We ran GGA-PBEsol on Na$_2$La$_2$Si$_3$O$_{10}$ (I4/mmm, no. 139) and found that its mean atomic volume is 10.7 Å3/atom.

We ran GLLB-SC on TiGeO$_4$ (Pmmm, no. 47) (+1% [100] uniaxial strain) and found that its average electron effective mass is 0.50 mₑ.

We ran MACE-MPA-0 (machine-learned potential) on Cs$_2$LiIrC$_6$N$_6$ (Fm-3m, no. 225) ((001) in-plane biaxial strain of +3.6%, no out-of-plane cell relaxation) and found that its strain energy E$_s$ is 10.92 meV per atom and its average in-plane normal stress (+ tensile, − compressive) is 1.945 GPa.

We ran rev-vdW-DF2 on SnPb4SSe4 (I4mm) (-1% uniaxial strain along [100]) and found that its lattice parameter c is 30.50 Å, its calculated density is 7.601 g/cm3, its mean distance to the closest neighbouring atom is 3.017 Å, its shortest Pb–neighbor distance in the first coordination shell is 2.979 Å, its longest Pb bond length in the first coordination shell is 3.144 Å and its mean ε$_{trans}$ is 0.328 %.

When Sr$_2$TiRuO$_6$ (I4/m, no. 87) is calculated with MACE-MPA-0 (machine-learned potential) (remark: without LO-TO splitting), the highest phonon wavenumber at q = 0 (without LO–TO splitting) is 697 1/cm.

We ran r²SCAN on SiSn (R3m, no. 160) (applied [1-100]–[11-20] shear of +5.4%) and found that its mean density of states in a window of roughly ±0.2 eV centred on E$_F$ is 0.082 states/eV per atom.

When V$_2$O$_5$ (Pmm2, no. 25) is calculated with LDA, the mean density of states in a window of roughly ±0.4 eV centred on E$_F$ is 0.166 states/eV per atom.

When Zn2Ga3AlO8 (R-3m) (+1.5% biaxial strain in the (0001) plane, other dimensions held) is calculated with GGA-PBEsol, the strain energy E$_s$ is 6.003 meV per atom and the average in-plane normal stress (+ tensile, − compressive) is 6.521 GPa.

We ran HSE06@PBE on SnZnS2 (R3m) (-1.2% biaxial strain in the (0001) plane) and found that its computed minimum vertical band gap is 1.808 eV.

When Mo$_3$ReTe$_8$ (Pmm2, no. 25) is calculated with PET-MAD-S 1.6 (machine-learned potential) (remark: doubtful: it includes the strain energy of another functional's geometry), the heat of formation is -0.20 eV/atom.

When cubic ZnS is calculated with GGA-PBEsol, the computed bandgap energy is 2.09 eV. In experiments on it, the band gap is 3.6 eV (sphalerite).

When Zr$_2$Fe$_{12}$P$_7$ (P-6, no. 174) is calculated with GGA-PBE, the mean atomic volume is 11.6 Å3/atom. Measurements on Zr2Fe12P7 (P-6) find a volume of 12.00 Å³/atom (diffraction).

We ran vdW-DF-cx on MgCuSSe (P3m1, no. 156) and found that its mean atomic volume is 22.2 Å3/atom.

When K5AuAs2 (P63/mmc) (-0.8% biaxial strain in the (10-10) plane) is calculated with GGA-PBEsol, the mean atomic volume is 33.3 Å3/atom. Experiment gives unstrained K5AuAs2 (P63/mmc) a volume of 34.15 Å³/atom (diffraction).

We ran revPBE on CdSnCu$_2$S$_4$ (C2, no. 5) (remark: doubtful: it includes the strain energy of another functional's geometry) and found that its heat of formation is -0.18 eV/atom.

When LaGe$_2$NbO$_6$ (Amm2, no. 38) is calculated with HSE06@PBE, the computed minimum vertical band gap is 4.435 eV.

We ran GGA-PBE on TaSiC$_2$ (P-4m2, no. 115) and found that its mean atomic volume is 12.5 Å3/atom.

We ran HSE on BaCaZrTiO6 (F-43m) (on the lattice of BaSrZrTiO6) and found that its computed minimum vertical band gap is 3.871 eV.

We ran GGA-PBEsol on a sheet of VCl3 (+3% biaxial strain in its plane) and found that its net spin moment is 0.50 Bohr magnetons per atom.

We ran HSE03 on rock-salt NaF (Fm-3m, no. 225) and found that its computed bandgap energy is 8.62 eV. Experimentally, it has a band gap of 11.0 eV.

We ran HSE06@PBE on SrCa2Zr2Nb2O12 (R-3m) and found that its computed minimum vertical band gap is 4.199 eV.

We ran GGA-PBEsol on Y$_3$Ni$_{13}$B$_2$ (P6/mmm, no. 191) and found that its mean density of states in a window of roughly ±0.4 eV centred on E$_F$ is 0.777 states/eV per atom, its spin polarization ratio near the Fermi energy is -11.37 % and its maximum atom-resolved spin moment is 0.191 Bohr magnetons.

When In$_4$Ga$_2$P$_5$As (Pm, no. 6) is calculated with GGA-PBE, the average electron effective mass is 0.04 mₑ.

We ran GGA-PBEsol on GeScInSe4 (I-4m2) and found that its mean atomic volume is 23.4 Å3/atom.